Calculated properties

Crystal, Space group, Case, Functional, Result, lab value
SnPtS₂Se₂, -, "ultrathin sheet, biaxially strained in plane by +1.2%", RPBE, "calculated direct gap E_g,dir 1.550 eV", -
δ′-NbN, P63/mmc, started as P63/mmc, DFT-PBE, V/N 10.7 Å³/atom, volume = 10.55 Å³/atom (diffraction)